Calculated properties

[a study of an altermagnet's splitting in HSE06 (with r2SCAN's k-mesh correction)] tetragonal Li₂MnOS (space group I4/mmm, No. 139): HSE06-calculated average altermagnetic (AM) splitting of opposite-spin bands = 0.111 eV
[HSE] MgTiS2Cl2 (space group P-3m1): calculated smallest direct band-gap energy E_g,dir = 1.32 eV
[rev-vdW-DF2] hexagonal HoHBr₂ (space group P6₃/mmc, No. 194) (remark: 4f moments left out): net magnetic moment μ = 0.00 μ_B/atom
[GGA-PBE] trigonal Ti₆GaSn (space group P3̄m1, No. 164): volume = 17.2 Å3/atom
[GGA-PBE] rhombohedral SrCuF₄ (space group R3̄, No. 148): volume = 17.0 Å3/atom; vs experiment: SrCuF4 (I4/mcm): volume = 14.16 Å³/atom (diffraction)
[r2SCANh] monoclinic TlSr₂TaO₆ (space group C2/m, No. 12): volume = 13.9 Å3/atom
[r2SCAN+U] CaTiF6 (space group R-3): formation energy per atom = -3.89 eV atom⁻¹
[G0W0 with the Bethe-Salpeter equation (from r2SCAN)] tetragonal LiGaS₂ (space group I4̄2d, No. 122): calculated G0W0+BSE optical gap = 4.64 eV, energy of the lowest-lying direct excitonic state at the G₀W₀+BSE level = 4.64 eV, calculated electron–hole binding energy counted in the optical gap E_opt = 0.24 eV; vs experiment: LiGaS2 (Pna21): band gap = 3.93 eV (300 K, optical absorption)
[GW (G₀W₀@r2SCAN)] LiAlSiS4 (space group I-4): calculated electronic band gap = 5.32 eV
[r2SCAN+rVV10] trigonal CsNO₂ (space group P3₁21, No. 152): shear modulus = 9 GPa, Young's modulus (Y) = 23 GPa
[r²SCAN] tetragonal ZrMnFePt₅ (space group P4/mmm, No. 123): net magnetic moment μ = 0.16 μ_B/atom
[r²SCAN] alpha-Cs₃Sb₂Cl₉ (space group P3̄m1, No. 164): formation energy per atom = -1.65 eV atom⁻¹
[r2SCAN+U] TaVO5 (space group Pnma): volume = 16.4 Å3/atom; vs experiment: volume = 16.19 Å³/atom (diffraction)
[r2SCAN+U] tetragonal LiNiO₂ (space group I4₁/amd, No. 141): largest altermagnetic splitting between spin-up and spin-down bands = 0.20 eV, average altermagnetic (AM) splitting of opposite-spin bands = 0.039 eV, altermagnetic (AM) stabilisation energy ΔE = min(E_non-AM) − min(E_AM) = 5.1 meV per magnetic atom
[r2SCAN+rVV10] orthorhombic Tl₃PbInTe₃ (space group Fmm2, No. 42): formation energy per atom = -0.37 eV atom⁻¹
[HSE] orthorhombic La₄O₄S₃ (space group Amm2, No. 38): volume = 19.9 Å3/atom